DFT results

Within DFT (PBE), CaZn2As2 [P-3m1] is found to have a density of 4.966 g/cm³, a mean distance to the nearest neighbour of 2.640 Å, a lattice constant a of 4.194 Å, a lattice constant c of 7.040 Å and a mean distance from the Ca site to its 6 nearest neighbours of 3.026 Å. In experiments on CaZn2As2 (P-3m1), the density is 5.06 g/cm³ (CaAl2Si2 type, X-ray density, X-ray diffraction) and a = 4.162, c = 7.01 Å (diffraction).
trigonal SrCd₂As₂ [P3̄m1] was studied in DFT (PBEsol), where its density equals 6.109 g/cm³, its mean distance to the nearest neighbour equals 2.798 Å, its lattice constant a equals 4.443 Å, its lattice constant c equals 7.349 Å and its mean distance from the Sr site to its 6 nearest neighbours equals 3.151 Å. In experiments on it, a = 4.46, c = 7.42 Å.
Within DFT (PBEsol), trigonal ordered Cd₀.₅Zn₀.₅O [P3m1] is found to have a density of 6.247 g/cm³, a mean distance to the nearest neighbour of 2.018 Å, a lattice constant a of 3.380 Å, a lattice constant c of 5.636 Å and a mean distance from the Cd site to its 4 nearest neighbours of 2.170 Å.
Within DFT (PBE), L12 Ni3Pt [Pm-3m] is found to have a density of 12.61 g/cm³, a mean distance to the nearest neighbour of 2.585 Å, a lattice constant a of 3.656 Å and a mean distance from the Pt site to its 12 nearest neighbours of 2.585 Å. In experiments on it, a = 3.646 Å (295 K).
hexagonal iron palladium [P6̄m2] was studied in DFT (PBEsol), where its density equals 10.20 g/cm³, its mean distance to the nearest neighbour equals 2.635 Å, its lattice constant a equals 2.673 Å, its lattice constant c equals 4.272 Å and its mean distance from the Fe site to its 12 nearest neighbours equals 2.654 Å.
monoclinic ZrWO₅ [Pm] was studied in DFT (PBEsol), where its density equals 6.150 g/cm³, its mean distance to the nearest neighbour equals 1.898 Å, its lattice constant a equals 3.882 Å, its lattice constant b equals 3.794 Å, its lattice constant c equals 6.571 Å and its β of the conventional cell equals 97.84 °.
trigonal magnesium silicon nitride [P3m1] was studied in DFT (r2SCAN), where its density equals 3.090 g/cm³, its mean distance to the nearest neighbour equals 1.778 Å, its lattice constant a equals 3.083 Å, its lattice constant c equals 5.251 Å and its mean distance from the Si site to its first shell of neighbours equals 1.633 Å. Experiment gives MgSiN2 (Pna21) a density of 3140 kg/m³ (ceramic, 300 K).
BiMoN3 [P4mm] was studied in DFT (PBE), where its density equals 7.771 g/cm³, its mean distance to the nearest neighbour equals 1.985 Å, its lattice constant a equals 3.872 Å, its lattice constant c equals 4.946 Å and its mean distance from the Bi site to its 4 nearest neighbours equals 2.370 Å.
Within DFT (PBE), Na7AgB4O10 [P1] is found to have a density of 2.965 g/cm³, a mean distance to the nearest neighbour of 1.736 Å, a lattice constant a of 6.477 Å, a lattice constant b of 6.615 Å, a lattice constant c of 6.828 Å and a mean distance from the Ag site to its 4 nearest neighbours of 2.485 Å.
Within DFT (PBEsol), BaSrFeBiO6 [F-43m] (+3.6% biaxial strain in the (001) plane) (remark: not the ground state) is found to have a density of 6.737 g/cm³, a mean distance to the nearest neighbour of 2.129 Å, a shortest distance from O to its first shell of neighbours of 1.815 Å, a longest distance from O to its first shell of neighbours of 1.949 Å and a strain normal to the (001) plane of -1.863 %.
tetragonal Ba₂BiTaO₆ [P4/mmm] was studied in DFT (r2SCAN), where its density equals 7.956 g/cm³, its mean distance to the nearest neighbour equals 2.255 Å, its lattice constant a equals 4.289 Å, its lattice constant c equals 8.629 Å and its mean distance from the Ba site to its 12 nearest neighbours equals 3.042 Å.
Within DFT (PBE), tetragonal ZrSn₃O₈ [P4̄m2] is found to have a density of 5.540 g/cm³, a mean distance to the nearest neighbour of 2.081 Å, a lattice constant a of 4.025 Å, a lattice constant c of 10.64 Å and a mean distance from the Sn site to its 6 nearest neighbours of 2.091 Å.
Within DFT (PBEsol), cubic barium calcium tungstate [Fm3̄m] (+1.6% biaxial strain in the (001) plane) is found to have a density of 6.535 g/cm³, a mean distance to the nearest neighbour of 2.174 Å, a shortest distance from Ca to its first shell of neighbours of 2.241 Å, a longest distance from Ca to its first shell of neighbours of 2.317 Å and a strain normal to the (001) plane of -0.766 %.
Within DFT (PBE), rhombohedral AlGaZnO₄ [R3m] is found to have a density of 5.013 g/cm³, a mean distance to the nearest neighbour of 1.948 Å, a lattice constant a of 3.156 Å, a lattice constant c of 26.05 Å and a mean distance from the Al site to its 6 nearest neighbours of 2.038 Å.
cubic CsNaMnH₆ [F4̄3m] was studied in DFT (PBEsol), where its density equals 2.537 g/cm³, its mean distance to the nearest neighbour equals 1.935 Å, its lattice constant a equals 8.281 Å and its mean distance from the Na site to its 12 nearest neighbours equals 2.959 Å.
monoclinic Ga₄N₃As [Cm] was studied in DFT (PBE), where its density equals 5.697 g/cm³, its mean distance to the nearest neighbour equals 2.047 Å, its lattice constant a equals 12.79 Å, its lattice constant b equals 3.392 Å, its lattice constant c equals 5.993 Å and its β of the conventional cell equals 117.4 °.